First-principles data

Pd8CoCuIn6 [I4/mmm] by SOGGA => magnetic moment 0.11 μB/atom
Ca2NiSi3 [P-62m] by DFT (PBEsol) => mean atomic volume 19.0 A^3/atom
orthorhombic O12 Sn3 Sr1 Ti4 [No. 38], uniaxial strain ∥ [010]: -1.5% by HSE06 hybrid DFT => calculated VBM–CBM gap 2.40 eV
moganite (SiO2) [No. 15] by PET-MAD-S 1.6 (machine-learned potential) => mean atomic volume 12.7 A^3/atom [observed: volume = 12.67 Å³/atom (298 K, diffraction)]
tetragonal In1 Pd6 V1 [No. 123], external pressure of 5 GPa by r2SCAN meta-GGA => mean atomic volume 14.8 A^3/atom
tetragonal Br1 Cl5 Cs2 Ge1 [No. 107] by DFT (PBEsol) => compression modulus 12 GPa
triclinic Cl3 I1 [No. 2] by rev-vdW-DF2 (remark: doubtful) => effective mass of electrons 0.57 m_e
beta-WP2, [001]–[100] shear strain: +6.75% by r2SCAN meta-GGA => electronic DOS in a window of about ±0.2 eV centered on the Fermi energy 0.168 states/eV per atom, strain energy 34.37 meV per atom, shear stress 10.87 GPa
monoclinic ordered KI1.5Br0.5 [No. 12] by r2SCAN meta-GGA => mean atomic volume 50.0 A^3/atom
Ag3VSe4 [P-42m] by DFT (PBEsol) => E − E(P-43m ordering) 37.80 meV per atom
Ba7Sb3N2 [I4/mmm] by PET-MAD-S 1.6 (machine-learned potential) => compression modulus 37 GPa
rhombohedral O2 W1 Zn1 [No. 166] by HSE06 hybrid DFT => calculated VBM–CBM gap 0.00 eV
Rb3CrH6 [Fm-3m] by DFT (PBEsol) => shear modulus (VRH average) 13.59 GPa, Young's modulus (Voigt–Reuss–Hill average) 34.04 GPa, elastic modulus C11 50.72 GPa, elastic modulus C12 8.98 GPa, elastic modulus C44 10.13 GPa
orthorhombic C1 S2 [No. 64], external pressure of 1 GPa by PET-OMAD-S+D3(BJ) (machine-learned potential) (remark: doubtful: it relaxed to a cell whose proportions differ from the given one's by over 8%) => mean atomic volume 20.8 A^3/atom
cubic Cr1 Ni3 S4 [No. 215] by DFT (PBEsol) => elastic modulus C44 1.45 GPa, largest atomic spin magnetic moment 0.122 Bohr magnetons, Voigt-Reuss-Hill Poisson ratio ν_VRH 0.422, vL (polycrystal) 4.213 km s⁻¹, polycrystalline transverse sound velocity 1.545 km s⁻¹, Debye temperature (elastic) 203.8 K
HAlSeO5 [C2/c], on the lattice of HAlSO5 by DSH => calculated minimum vertical band gap 8.002 eV
tetragonal Co1 Cu1 Ga2 Sr1 [No. 123] by r2SCAN meta-GGA => calculated VBM–CBM gap 0.00 eV
Cs4Tl4Te4SeS [P-1], -1.5% biaxial strain in the (001) plane by r2SCAN meta-GGA => longest center-to-vertex distance in the S coordination polyhedron 2.635 Å, ε⊥ (normal to the (001) plane) 1.504 %
monoclinic As1 B6 P5 [No. 8], [001]–[010] shear strain: +3.38% by mBJ => calculated minimum vertical band gap 2.093 eV
orthorhombic Co2 Ni1 Pt1 Ru4 [No. 38] by PET-OMat-S (machine-learned potential) (remark: without LO-TO splitting) => highest-frequency Γ mode without LO–TO splitting 246 cm-1
Pd4CoIr7 [C2] by DFT (PBEsol) => electronic DOS in a window of about ±0.4 eV centered on the Fermi energy 1.180 states/eV per atom, spin polarization near the Fermi level -0.80 %, largest atomic spin magnetic moment 1.790 Bohr magnetons
L12 Ni3In by r2SCAN meta-GGA => electronic DOS in a window of about ±0.2 eV centered on the Fermi energy 0.689 states/eV per atom, average Fermi velocity 2.979 10⁵ m/s, spin polarization near the Fermi level -64.24 %, largest atomic spin magnetic moment 0.354 Bohr magnetons
VRe [Imma] by revTPSS => E_form -0.33 eV per atom
Mo4AlRuN2 [P-6m2], -1.5% uniaxial strain along [11-20] by r2SCAN meta-GGA => lattice parameter c 14.65 Å, mass per unit volume 8.928 g/cc, average nearest-neighbour interatomic distance 2.300 Å, shortest N nearest-neighbour distance 2.134 Å, longest center-to-vertex distance in the N coordination polyhedron 2.193 Å, average Poisson strain 0.527 %
monoclinic Ni2 Pt1 Si4 Ti1 [No. 6], uniaxial strain ∥ [001]: -3% by WC => mean atomic volume 13.6 A^3/atom
monoclinic Ge1 Mg2 O4 [No. 12] by TPSS => onset energy of strong light absorption (abs. coeff. 10/μm) 4.469 eV, reflectivity at 589 nm 10.66 %, refractive index at a wavelength of 589 nm 1.970, extinction coefficient k at 589 nm 0.000, refractive index at a wavelength of 193 nm 2.041, extinction coefficient k at 193 nm 0.400 [observed: Ge1 Mg2 O4 (Fd-3m): refractive index = 1.769 (powder, at 589 nm, grain immersion in white light)]
Sb6TeO12 [R-3] by DFT (PBEsol) (remark: doubtful) => harmonic mean of the directional hole effective masses 1.643 m_e
rhombohedral Al1 In1 O3 [No. 161] by SCAN => harmonic mean of the directional hole effective masses 2.656 m_e
monoclinic Pt3 S2 Se3 Te1 [No. 8], (010) plane strained biaxially by -1.5% by DFT (PBEsol) => longest center-to-vertex distance in the Pt coordination polyhedron 2.625 Å, ε⊥ (normal to the (010) plane) 0.770 %
monoclinic Cl6 Cs1 V1 [No. 12] by r2SCAN+SOC => E_form -1.50 eV per atom
KLaTi2O6 [Fm-3m] by DFT (PBEsol) => lowest zone-centre optic mode frequency (negative when imaginary) -162.3 cm-1, orientationally averaged electronic relative permittivity εr,∞ 6.770, isotropically averaged refractive index n(λ → ∞) 2.602, birefringence (ne − no) 0.000
Cs3SO4F [P-43m] by r2SCAN+rVV10 (remark: doubtful) => harmonic mean of the directional hole effective masses 2.639 m_e